r2SCAN+rVV10 predicts that RuB2 (Pmmn) has a volume of 8.9 Å³/atom. As measured, it has a volume of 8.97 Å³/atom (diffraction).
PBEsol gives As2O3 (Pccn) (remark: doubtful) a volume of 15.6 Å³/atom. Measurements on As2O3 (P21/c) find a volume of 16.34 Å³/atom (298 K, diffraction).
PET-OMat-S (machine-learned potential) predicts that Zn7S6Se (Imm2) has a volume of 20.7 Å³/atom.
PBEsol predicts that HfS2 (Fm-3m) has a volume of 19.5 Å³/atom.
LDA predicts that B1 RbCl has a volume of 32.5 Å³/atom. Measurements on RbCl (Fm-3m) find a volume of 35.63 Å³/atom (diffraction).
PBEsol gives NbWC (P3m1) (-1% uniaxial strain along [11-20]) a volume of 12.9 Å³/atom.
PBE+D3(BJ) gives WReSSe3 (P3m1) a volume of 19.1 Å³/atom.
SevenNet-0 (machine-learned potential) gives the hafnium zirconium sulfide HfZr3S8 (R-3m) a volume of 20.4 Å³/atom.
PBEsol gives zinc-blende ZnSe (F-43m) a volume of 22.4 Å³/atom. When it is measured, the volume is 22.76 Å³/atom (diffraction).
PBEsol predicts that the tungsten cobalt silicide WCoSi4 (P4/mmm) has a volume of 13.9 Å³/atom.
CHGNet 0.3.0 (machine-learned potential) gives fergusonite LaNbO4 (C2/c) ((001) in-plane biaxial strain of -1.5%) a volume of 14.2 Å³/atom. In the lab, unstrained LaNbO4 (C2/c) shows a volume of 13.85 Å³/atom (diffraction).
PBE predicts that YIn2GaO6 (R3) (-1% uniaxial strain along [1-100]) has a volume of 12.7 Å³/atom.
PBE predicts that In2ScAlN4 (Cm) (+2% uniaxial strain along [100]) has a volume of 14.3 Å³/atom.
Stillinger-Weber (force field) predicts that the cadmium mercury selenide CdHgSe2 (P3m1) has a volume of 27.9 Å³/atom.
PBEsol predicts that the lanthanum lutetium oxide LaLuO3 (P63/mmc) (P = 4 GPa) has a volume of 15.4 Å³/atom.
Stillinger-Weber (force field) predicts that the cadmium zinc telluride CdZnTe2 (Cm) has a volume of 31.0 Å³/atom.
LDA predicts that 3R-MoSe2 ((0001) in-plane biaxial strain of -1.5%) has a volume of 19.0 Å³/atom.
GFN1-xTB (tight binding) gives Al3PAs2 (Imm2) a volume of 21.5 Å³/atom.
WC predicts that the tin silicide SnSi7 (R3) has a volume of 19.3 Å³/atom.
LDA predicts that Pd4InGa intermetallic (P-6m2) has a volume of 14.9 Å³/atom.
PBEsol predicts that W4Mo3 intermetallic (C2/m) has a volume of 15.6 Å³/atom.
PET-MAD-S 1.6 (machine-learned potential) gives HfZr intermetallic (P-6m2) ((0001) in-plane biaxial strain of +3%) a volume of 24.1 Å³/atom.
PBE predicts that InAlN2 (Cm) (+2.4% uniaxial strain along [010]) has a volume of 13.3 Å³/atom.
PBEsol predicts that the zirconium molybdenum tungsten nitride Zr3Mo2WN6 (P3m1) has a volume of 10.9 Å³/atom.
PET-OMAD-S+D3(BJ) (machine-learned potential) gives the hafnium chloride HfCl4 (P2/c) a volume of 25.4 Å³/atom. In the lab, HfCl4 (P2/c) shows a volume of 27.35 Å³/atom (diffraction).
PBE+D3(BJ) gives the bismuth selenide Bi2Se (P-3m1) (under uniaxial strain of +1.2% in the [11-20] direction) a volume of 30.4 Å³/atom.
MEAM (force field) predicts that Co3Pd intermetallic (Imm2) has a volume of 12.4 Å³/atom.
PBE gives Cd2SiO4 (I4/mmm) a volume of 10.9 Å³/atom.
PBEsol gives In4GaAlN6 (Cm) a volume of 13.8 Å³/atom.
GFN1-xTB (tight binding) predicts that AlB3N4 (Pmm2) (remark: doubtful: it relaxed to a cell whose proportions differ from the given one's by over 8%) has a volume of 11.5 Å³/atom.
PBE+D3(BJ) gives the hafnium zirconium sulfide Hf2ZrS6 (P-3m1) (under uniaxial strain of +1.5% in the [1-100] direction) a volume of 21.9 Å³/atom.
PBE predicts that argutite (GeO2) ((001) in-plane biaxial strain of +1%) has a volume of 9.9 Å³/atom. In experiments on unstrained GeO2 (P42/mnm), the volume is 9.22 Å³/atom (diffraction).